Calculated properties

* Hf3Zr2CN4 (R3m), -1% biaxial strain in the (10-10) plane: DFT-PBEsol length of lattice vector c 38.90 Å, mass per unit volume 11.29 g/cc, average distance from each atom to its closest neighbor 2.244 Å, shortest Hf nearest-neighbour distance 2.217 Å, largest Hf–ligand distance in the first coordination shell 2.300 Å, strain along the (10-10) plane normal 0.758 %
* ordered PtSi<sub>0.25</sub>Ge<sub>0.75</sub> (Pm, No. 6), +3% biaxial strain in the (100) plane: PET-OMAD-S (machine-learned potential) E<sub>strained</sub> − E<sub>unstrained</sub> 12.58 meV per atom, mean in-plane normal stress in the tension-positive convention 4.192 GPa
* Pb<sub>2</sub>Zr<sub>2</sub>N<sub>3</sub>I<sub>3</sub> (Pmm2, No. 25): DFT-r2SCAN density of states within about 0.2 eV of the Fermi energy 0.376 states/eV per atom
* ScAlO<sub>3</sub> (Cm, No. 8): MACE-MPA-0 (machine-learned potential) (remark: without LO-TO splitting) top zone-centre optical mode 709 cm-1
* TaNbO<sub>5</sub> (Pm, No. 6), +1% biaxial strain in the (010) plane: DFT-PBE largest Nb–ligand distance in the first coordination shell 2.323 Å, strain along the (010) plane normal -0.280 %
* wurtzite GaP (P6<sub>3</sub>mc, No. 186): revPBE+D3(BJ) V/N 20.4 Å³ per atom; vs measured: GaP (F-43m): volume = 20.24 Å³/atom (diffraction)
* HfGeTi<sub>2</sub>O<sub>8</sub> (Pmm2, No. 25): r2SCAN+rVV10 a-axis length 3.095 Å, b 3.684 Å, mass per unit volume 6.045 g/cc, average distance from each atom to its closest neighbor 1.887 Å, shortest Ti nearest-neighbour distance 1.826 Å, largest Ti–ligand distance in the first coordination shell 1.957 Å
* Ge2SnMgO4 (P4mm): rVV10 V/N 16.1 Å³ per atom
* Co<sub>4</sub>AlGe<sub>3</sub> (R3, No. 146): MACE-MPA-0 (machine-learned potential) V/N 12.3 Å³ per atom
* Ba2Hf2N3H3 (P-4m2): LAK m<sub>e</sub>* 0.42 m_e
* TiWAl2 (I4/mmm): PET-OMat-S (machine-learned potential) C<sub>11</sub> 152.4 GPa, C<sub>12</sub> 188.6 GPa, C<sub>13</sub> 117.6 GPa, C<sub>33</sub> 206.9 GPa, C<sub>44</sub> 102.0 GPa
* Y<sub>2</sub>MnAlO<sub>6</sub> (P4/mmm, No. 123): DFT (LDA) V/N 9.8 Å³ per atom
* Cd<sub>6</sub>ZnS<sub>7</sub> (I-4m2, No. 119): DFT (LDA) a-axis length 4.022 Å, length of lattice vector c 40.18 Å, mass per unit volume 4.926 g/cc, average distance from each atom to its closest neighbor 2.460 Å
* Pt8In2Te (P4/mmm), -4.5% biaxial strain in the (001) plane: DFT-PBEsol a-axis length 3.831 Å, length of lattice vector c 12.26 Å, mass per unit volume 17.69 g/cc, average distance from each atom to its closest neighbor 2.710 Å, shortest Pt nearest-neighbour distance 2.709 Å, largest Pt–ligand distance in the first coordination shell 2.858 Å
* ordered ZnS<sub>0.5</sub>Te<sub>0.5</sub> (R3m, No. 160): DFT-HSE06 computed VBM–CBM gap 1.30 eV; vs measured: ZnS0.5Te0.5 (alloy): band gap = 2.36 eV
* ordered In<sub>0.5</sub>Ga<sub>0.5</sub>Se (R3m, No. 160), -0.8% biaxial strain in the (0001) plane: PBE+D3(BJ) V/N 26.4 Å³ per atom